Simulation summary

formula, symmetry, system, functional, remark, result, expt.
Sc6TeS4, #12, -, DFT (LDA), -, density of states within about 0.4 eV of the Fermi level 0.616 states/eV per atom, -
SnPb7S6Se2, #12, -, PET-OMAD-S (machine-learned potential), -, formation energy -0.53 eV per atom, -
Cu3Fe, #63, -, PET-OMat-S (machine-learned potential), doubtful, elastic Debye temperature 330.7 K, -
orthorhombic molybdenum hexafluoride, -, uniaxial [001] strain of -0.75%, M05-2X, -, calculated smallest direct gap 9.647 eV, -
CrEuSb3, #57, -, PBE+U, -, magnetic moment 1.01 μB per atom, -
Rb2UO4, Cmmm, -, DFT (PBEsol), -, static dielectric constant 7.2, -
In5FeY, #123, -, DFT (LDA), not the ground state, density of states within about 0.2 eV of the Fermi level 0.747 states/eV per atom; spin polarisation near the Fermi level -49.25 %; largest spin moment on one atom 1.374 μB, -
Al3NiNb2, #194, -, DFT (PBEsol), -, density of states within about 0.4 eV of the Fermi level 0.487 states/eV per atom, -
MgHg3Se4, C2/m, -, WC, doubtful: the gap is so narrow that the bands may be inverted, electron effective mass 0.40 electron masses, -
SnInMgSb, #99, -, SevenNet-l3i5 (machine-learned potential), -, formation energy -0.04 eV per atom, -
MgK2Cl2I2, #139, -, MACE-MPA-0 (machine-learned potential), without LO-TO splitting, highest zone-center phonon 226 cm⁻¹, -
Ru3Co4Sn2, P-3m1, -, PET-OMat-S (machine-learned potential), not the ground state, shear modulus (Hill average) 45.79 GPa; Young's modulus (Hill average) 126.6 GPa; elastic constant C11 272.5 GPa; elastic constant C12 177.4 GPa; elastic constant C13 100.7 GPa; elastic constant C33 314.0 GPa, -
monoclinic barium bismuthate, #12, uniaxial [001] strain of +3%, DFT (PBEsol), -, "energy relative to the unstrained cell 6.799 meV/atom; uniaxial stress, positive in tension 4.571 GPa", -
Mg2Cd2S3Se, R3m, on the lattice of Mg2Zn2S3Se, PBEsol+D3, -, electron effective mass 0.18 electron masses, -
GaAlIn2S4, #1, -, PET-OMAD-S (machine-learned potential), -, formation energy -0.67 eV per atom, -
indium suboxide (In2O), #227, -, DD-r2SCANH, -, calculated band gap 2.11 eV, -
chalcopyrite silver aluminum telluride, -, -, hybrid DFT (HSE06), -, calculated smallest direct gap 2.074 eV; hole mass (harmonic mean over directions) 0.332 m_e, band gap 2.3 eV
C4H5N3O2, #1, under 2 GPa, BLYP+D3, -, hole mass (harmonic mean over directions) 1.377 m_e, -
COTe, #160, -, DD-RSH-CAM, -, calculated smallest direct gap 5.378 eV, -
Ti4Bi2NaLiO12, #38, -, SevenNet-0 (machine-learned potential), without LO-TO splitting, highest zone-center phonon 822 cm⁻¹, -
Sr3NbN3, Cmcm, -, SCAN0, -, calculated smallest direct gap 2.723 eV, -
AlIrLu, #189, "(0001)-plane biaxial strain: -3.6%, cell clamped out of plane", HSE12s+SOC, -, calculated band gap 0.00 eV, -
W3TaB4, Amm2, +2% biaxial strain in the (100) plane, DFT (PBEsol), -, volume 10.7 Å³ per atom, -
Ca2SiTe4, #74, "Imma chemical order, 46% hetero-pairs", DFT (LDA), -, density of states within about 0.4 eV of the Fermi level 0.465 states/eV per atom, -
PtFe2Cr, #119, -, DFT (LDA), doubtful, lowest optical phonon at the zone centre (negative if imaginary) 128.7 cm⁻¹, -
Al2SSe2, #109, -, SevenNet-0 (machine-learned potential), -, lowest optical phonon at the zone centre (negative if imaginary) 61.96 cm⁻¹, -
C20H16Br2, P-1, at 4.5 GPa, r2SCAN+D3(BJ), -, volume 8.4 Å³ per atom, "C20H16Br2 (P-1) at ambient pressure: volume 10.60 Å³/atom (133 K, diffraction)"
InCd2CuSe4, #121, -, PET-OMAD-S+D3(BJ) (machine-learned potential), -, lowest optical phonon at the zone centre (negative if imaginary) 42.14 cm⁻¹, -
Mg4SSe2Te, #21, uniaxial [001] strain of +0.8%, DFT (LDA), -, calculated band gap 2.21 eV, -
Cu3NiCo4, #166, under 7.5 GPa, LDA+SOC, -, "density of states within about 0.2 eV of the Fermi level 1.174 states/eV per atom; largest spin moment on one atom 1.455 μB; largest orbital moment on one atom, in size 0.090 μB", -
CoTi4Se8, #12, -, DFT (PBEsol), -, magnetic moment 0.07 μB per atom, -
NbHfO4, #12, -, PET-OMat-S (machine-learned potential), -, shear modulus (Hill average) 37.74 GPa; Young's modulus (Hill average) 105.3 GPa; Poisson's ratio (Hill average) 0.396; longitudinal speed of sound in a polycrystal 5.788 km/s; transverse speed of sound in a polycrystal 2.404 km/s; elastic Debye temperature 334.3 K, -